Computed values

- Al<sub>5</sub>As<sub>3</sub>Sb<sub>2</sub> (Cm), Sn-for-Sb substitution, 1 in 6: r2SCAN50 theoretical energy gap between occupied and unoccupied states 0.000 eV
- ScRhCu<sub>2</sub> (P4/mmm), neutral missing Sc atom, 32-atom cell: DFT (PBEsol) D(E) averaged from about 0.4 eV below to about 0.4 eV above E<sub>F</sub> 0.290 states/eV per atom
- InAlS2 (C2), (100) surface, 15.0 Å film: DFT (r2SCAN) (remark: doubtful: this method may have relaxed the cell to another structure than the given one) valence band maximum below the vacuum level 4.49 eV
- In<sub>5</sub>AlP<sub>4</sub>Sb<sub>2</sub> (Pm): DFT (PBEsol) atomic volume 27.4 Å^3/atom
- RhNi4Cu4 (I4/mmm): DFT (PBEsol) unit cell dimension a 7.551 Å, unit-cell parameter c 3.519 Å, calculated density 9.797 g/cc, average nearest-neighbour interatomic distance 2.491 Å, shortest interatomic distance 2.484 Å
- monazite-type PbSeO<sub>4</sub>: HISS+SOC theoretical band-gap energy 5.51 eV [lab value: band gap = 4.3 eV (powder, diffuse reflectance)]
- CaSnO<sub>3</sub> (R-3), Cu-for-Ca substitution, 1 in 8: WC net spin magnetisation per cell 1 μ_B, largest single-site spin moment (m<sub>max</sub>) 0.570 μ_B
- Sr<sub>2</sub>PdNiAs<sub>4</sub> (Pm): BLYP (remark: doubtful: the average over energy may be far from the value at the Fermi level itself, and can even change the other way) D(E) averaged from about 0.4 eV below to about 0.4 eV above E<sub>F</sub> 0.396 states/eV per atom
- MgSc3Ru2 (P4/mmm): DFT-LDA (remark: doubtful: it includes the strain energy of another functional's geometry) heat of formation -0.44 eV/atom
- (001) CsKO surface (C2/m), 20.3 Å film: HISS+SOC theoretical minimum direct energy gap 1.865 eV
- Au<sub>2</sub>CuSn<sub>3</sub> (P6<sub>3</sub>22): DFT (PBEsol) D(E) averaged from about 0.4 eV below to about 0.4 eV above E<sub>F</sub> 0.353 states/eV per atom
- CoPt2Ni9 (P4/mmm), Ga substituting for Pt, 1 in 8: DFT (PBEsol) substitutional energy -0.93 eV